Calculated properties

In3GaN2As2 in Pmm2 by HSE -> calculated bandgap energy 0.00 eV
Li2SiS3 in Cmc21 by HSE -> calculated bandgap energy 4.18 eV
Co$_{3}$Ga$_{2}$SnGe in C2/c, spin-polarized, FM by HSE -> calculated bandgap energy 0.00 eV
Pd2PtC2 in C2, -1.5% biaxial strain in the (010) plane by HSE -> calculated bandgap energy 0.00 eV
CdCu$_{3}$O$_{4}$ in R$\bar{3}$m by GGA-PBEsol -> calculated bandgap energy 0.00 eV
CuMoFe$_{2}$Pt$_{4}$ in P4/mmm, +1.5% equibiaxial strain in (001), other strain components zero by PBEsol+DMFT -> calculated bandgap energy 0.00 eV
Pt$_{3}$TeS$_{3}$Se$_{2}$ in P3m1, under biaxial strain of -3% in the (0001) plane by HSE06+D3(BJ) (remark: doubtful) -> calculated bandgap energy 0.39 eV
Au2ScInS4 in P2221, on the lattice of Ag2ScInS4 by HSE -> calculated bandgap energy 2.16 eV
CH$_{4}$N$_{2}$Se in P4/nmm, under an applied pressure of 1 GPa by evGW0@r²SCAN -> calculated bandgap energy 6.74 eV
MnPd$_{5}$As in P4/mmm, under biaxial strain of -1% in the (001) plane by GGA-PBEsol (remark: not the ground state) -> calculated bandgap energy 0.00 eV
Rb$_{2}$AgTlF$_{6}$ in C2/m, uniaxially strained by +2% along [100] by PBEsol+D3 -> calculated bandgap energy 0.91 eV
Y5BSe4 in I4/m by DFT-LDA -> calculated bandgap energy 0.00 eV
In$_{3}$Ga$_{2}$NSb$_{4}$ in Imm2 by TM -> calculated bandgap energy 0.00 eV
C$_{14}$H$_{6}$Mn$_{2}$O$_{6}$ in P$\bar{1}$, under an applied pressure of 3 GPa by HLE17 -> calculated bandgap energy 2.72 eV
Zr$_{2}$WTi$_{2}$C$_{5}$ in R3m, R3m-ordered, unlike-pair fraction 25% by r²SCAN -> calculated bandgap energy 0.00 eV
BaC$_{2}$ (barium acetylide) in C2/m by DD-PBE0 -> calculated bandgap energy 4.32 eV
C$_{6}$H$_{13}$ClN$_{2}$ in Cmc2$_{1}$, under an applied pressure of 2 GPa by HSE06+D3(BJ) -> calculated bandgap energy 6.31 eV
K$_{2}$MgPbI$_{6}$ in Fm$\bar{3}$m by HSE -> calculated bandgap energy 2.83 eV
thortveitite-type magnesium pyroarsenate by PBEsol0 -> calculated bandgap energy 6.05 eV
NiAlGe in F-43m by HSE -> calculated bandgap energy 0.00 eV
W$_{3}$Mo$_{4}$ in Fmm2, uniaxially strained by -0.8% along [001] by GGA-PBEsol -> calculated bandgap energy 0.00 eV
pentaerythritol (C$_{5}$H$_{12}$O$_{4}$), under an applied pressure of 2 GPa by DSH -> calculated bandgap energy 9.39 eV
alpha-molybdenum ditelluride, shear strain of +3% between the [11$\bar{2}$0] and [0001] directions by HSE -> calculated bandgap energy 1.17 eV; vs expt.: MoTe2 (P63/mmc): band gap = 1.04 eV (unstrained, layered flake in photodetector)
TiSn$_{2}$Se$_{6}$ in R$\bar{3}$ by HSE06+D3(BJ) (remark: doubtful) -> calculated bandgap energy 0.32 eV
ScRhSi in Pnma by v2-sregTM -> calculated bandgap energy 0.00 eV
Sr$_{2}$Rh$_{2}$Pt in Immm, at the lattice parameters of Sr$_{2}$Rh$_{2}$Ni by GGA-PBEsol -> calculated bandgap energy 0.00 eV
VMo$_{2}$Se$_{2}$Te$_{4}$ in P3m1 by r²SCAN+rVV10 -> calculated bandgap energy 0.00 eV
TaS2 in P-6m2 by DFT-LDA -> calculated bandgap energy 0.00 eV
BiNiO$_{3}$ (bismuth nickelate) in R$\bar{3}$c by r²SCAN -> calculated bandgap energy 0.00 eV; vs expt.: BiNiO3 (triclinic distorted perovskite, P-1): band gap = 1.1 eV (powder, soft X-ray emission and absorption)
CuNi$_{2}$AuIn$_{2}$ in Cmmm by PBEsol+DMFT -> calculated bandgap energy 0.00 eV
MnS$_{6}$F$_{2}$ in C2/m, -3.6% equibiaxial strain in (010), other strain components zero by rev-vdW-DF2 -> calculated bandgap energy 0.83 eV
NiCo2CuAl4 in R-3m by r²SCAN -> calculated bandgap energy 0.00 eV